Formula	Space group	Case	Theory	Remark	Calculated band gap [eV]	experiment
monoclinic As4Fe3Ni	Pm, monoclinic	-	GGA-PBEsol	-	0.00	-
rhombohedral Cd4SeTe3	R3m, rhombohedral	-	GGA-PBE	-	0.00	-
B4 MgS	-	-1.6% biaxial strain in the (0001) plane	PBE0@PBE	-	5.34	-
tetragonal B2S2Te	I41md, tetragonal	at 4.5 GPa	mBJ	-	2.46	-
cubic K2Te	Fm-3m, cubic	-	GW (G₀W₀@PBEsol)	-	3.52	-
monoclinic Nb2SSe7W2	Pm, monoclinic	-	PBE+D3(BJ)	-	0.00	-
monoclinic GeSb4Se8Sn	Cm, monoclinic	-	optB88-vdW	-	0.00	-
hexagonal InS	P63/mmc, hexagonal	-	HSE03	-	0.00	InS (orthorhombic, Pnnm): band gap = 1.9 eV
trigonal GaInSb2	P3m1, trigonal	+2% uniaxial strain along [11-20]	HSEsol	doubtful: the step to a band edge, which was taken from another method's bands, may not hold here	0.00	unstrained Ga0.5In0.5Sb (alloy, F-43m): band gap = 0.34 eV
cubic perovskite BaO3Zr	-	-2.25% biaxial strain in the (001) plane, other dimensions held	GGA-PBE	-	3.16	unstrained BaO3Zr (perovskite, Pm-3m): band gap = 5.0 eV (powder, optical spectroscopy)
tetragonal LuNaO4V	I4mm, tetragonal	-	r²SCAN	-	0.00	-
InGaP2	P3m1	-	GGA-PBE	-	0.72	InGaP2 (phase not stated): band gap = 1.83 eV (p-type layer in tandem cell)
cubic AgBa2IO6	Fm-3m, cubic	at 3 GPa	HSE	-	1.04	-
orthorhombic O8Ti3Zr	C222, orthorhombic	-	HSE	-	3.68	-
K2CdZnP2	P-6m2	-	r2SCAN0	-	1.98	-
Al2SSe	-	atomically thin sheet	GGA-PBEsol	-	1.99	-
Cr2WVN4	P3m1	-	GGA-PBEsol	-	0.00	-
cubic Ga4N3P	P-43m, cubic	at 15 GPa	mBJ	-	0.77	-
rock-salt LiBr	Fm-3m	-	GW (G₀W₀@PBE)	-	7.26	band gap = 7.6 eV (NaCl structure)
B1 NSc	-	-	LDA (VWN)+SOC	-	0.00	band gap = 0.9 eV
rhombohedral CHfN4Zr4	R3m, rhombohedral	+3% biaxial strain in the (0001) plane	vdW-DF2	-	0.00	-
2H-CSi	P63mc, hexagonal	-1% uniaxial strain along [0001]	GW (G₀W₀@PBE)	-	3.15	unstrained CSi (2H, P63mc): band gap = 3.3 eV
GaAlAsSb	P3m1	-	HSEsol	-	0.00	-
monoclinic Al2In3N4Sb	Cm, monoclinic	-	HSE	-	0.00	-